Simulation summary

* ZrHfCd2N4 (Imma), Imma ordering, 62% unlike pairs: PET-OMAD-S (machine-learned potential) mean atomic volume 12.3 Å3/atom
* Ti (P6/mmm), +1% uniaxial strain along [0001]: HSE12s (remark: doubtful: the average over energy may be far from the value at the Fermi level itself, and can even change the other way) density of states within about 0.2 eV of the Fermi energy 0.503 states/eV per atom
* Ta2VO6 (P42/mnm), +1% biaxial strain in the (001) plane: DFT-r2SCAN (remark: not the ground state) total magnetic moment per atom 0.33 Bohr magnetons per atom
* Mo2As3 (C2/m), +0.8% biaxial strain parallel to (001): DFT-r2SCAN lattice constant a 13.52 Å, b lattice parameter 3.300 Å, lattice parameter c 9.675 Å, mass density 7.843 g/cm3, mean nearest-neighbour (NN) spacing 2.514 Å, smallest first-neighbour distance of molybdenum 2.523 Å [measured: Mo2As3 (C2/m): b = 3.235, c = 9.643 Å (quoted from ICSD 43184, on the paper's own axes)]
* scheelite-type TcKO4, +1.6% biaxial strain parallel to (001): rSCAN (remark: doubtful) hole effective mass (harmonic mean over directions) 5.179 mₑ
* Sc4Ag2LiAl (R-3m): PET-OMat-S (machine-learned potential) polycrystalline shear modulus in the Voigt-Reuss-Hill approximation 27.68 GPa, E_VRH 72.68 GPa, elastic modulus C11 116.9 GPa, elastic modulus C12 46.90 GPa, elastic modulus C13 33.32 GPa, elastic modulus C33 122.7 GPa
* GaCd2CuS4 (I-42m), uniaxial strain ε = -0.5% along [001]: DFT-r2SCAN hole effective mass (harmonic mean over directions) 0.685 mₑ, energy relative to the unstrained structure 0.075 meV per atom, uniaxial normal stress (compression negative) -0.218 GPa
* Cs2AgRhCl6 (Fm-3m): PET-OMAD-S (machine-learned potential) minimum optical phonon frequency ω_min at the Γ point (imaginary modes negative) 51.10 cm⁻¹
* K2LaNb5O15 (P4/mbm), -3.6% biaxial strain in the (001) plane, other dimensions held: BEEF-vdW hole effective mass (harmonic mean over directions) 2.482 mₑ, energy relative to the unstrained structure 44.16 meV per atom, direction-averaged in-plane stress σip (positive for tension) -14.52 GPa
* Sn2H2Cl4 (P2_1/c): HISS+SOC calculated bandgap 4.92 eV
* Al2Pt5U (I4/mmm): DFT-PBEsol density of states within about 0.2 eV of the Fermi energy 1.004 states/eV per atom, spin polarization near the Fermi level 73.09 %, largest local spin magnetic moment μ_spin 1.725 μ_B
* C6H8As2 (P21/c): DFT (LDA) average electron effective mass 0.46 mₑ
* Cu7Co3 (C2/m): EAM (force field) polycrystalline shear modulus in the Voigt-Reuss-Hill approximation 56.91 GPa, E_VRH 148.6 GPa, Poisson's ratio (Voigt–Reuss–Hill average) 0.305, isotropic aggregate VP 4.779 km s⁻¹, transverse sound velocity vt of the polycrystalline aggregate 2.530 km s⁻¹, θD^el 371.8 K
* Co4V3ZrGe4 (Pm): N12 calculated bandgap 0.00 eV
* Ni4CoY2Si3 (P-4m2): PET-OMat-S (machine-learned potential) mean atomic volume 14.8 Å3/atom
* Sn2SeTe, two-dimensional crystal, +1% in-plane biaxial strain: DFT-r2SCAN average electron effective mass 0.18 mₑ
* CoAl2Nb (I4/mmm), AFM, alternating (001) planes: DFT-PBEsol mean atomic volume 14.3 Å3/atom
* RhFeSrAs2 (F222), ordered I-4m2 structure: DFT-HSE06 calculated bandgap 0.00 eV
* 15R-ZnS (R3m), uniaxial strain ε = +0.75% along [0001]: DFT-PBEsol mean atomic volume 19.3 Å3/atom [measured: unstrained ZnS (15-layer polytype, R3m): volume = 19.85 Å³/atom (diffraction)]
* Ag3Na3As2 (R-3m): DFT-r2SCAN average electron effective mass 0.20 mₑ
* RhCu3Y2B4C2 (C222): DFT-r2SCAN formation energy from the elements -0.46 eV atom⁻¹
* Cd5TiSc4 (P4/mmm), +1% biaxial strain parallel to (110): HISS total magnetic moment per atom 0.13 Bohr magnetons per atom
* BiHf2As (R-3m): SCAN+rVV10 density of states within about 0.2 eV of the Fermi energy 0.391 states/eV per atom, mean Fermi speed 4.401 10⁵ m/s
* GaSCl (P21/m): N12 (remark: doubtful: it includes the strain energy of another functional's geometry) formation energy from the elements -0.88 eV atom⁻¹
* Al4Ru5W (P4/mmm): PET-OMat-S (machine-learned potential) mean atomic volume 13.9 Å3/atom
* AlCuAg2 (P4/mmm), lattice parameters set to Ni2CuAl values: DFT-PBEsol bulk modulus 454 GPa
* RuKO3 (R-3): MACE-MPA-0 (machine-learned potential) formation energy from the elements -1.36 eV atom⁻¹
* AlGaRh2Fe2Ti2 (P-4m2): DFT-r2SCAN formation energy from the elements -0.67 eV atom⁻¹
* AlNi4Hf2Mg (P-3m1), +0.5% biaxial strain parallel to (10-10): DFT-PBEsol density of states within about 0.2 eV of the Fermi energy 0.632 states/eV per atom, energy relative to the unstrained structure 0.453 meV per atom, direction-averaged in-plane stress σip (positive for tension) 1.136 GPa
* Si2N2O (Cmc2_1): TM mean atomic volume 11.8 Å3/atom [measured: volume = 11.76 Å³/atom (diffraction)]
* C5H6N2O4 (P-1), under an applied pressure of 3 GPa: r2SCAN+D3(BJ) (remark: doubtful) average electron effective mass 2.48 mₑ
* gamma-CuTi: DFT-HSE06 density of states within about 0.2 eV of the Fermi energy 0.439 states/eV per atom, mean Fermi speed 4.790 10⁵ m/s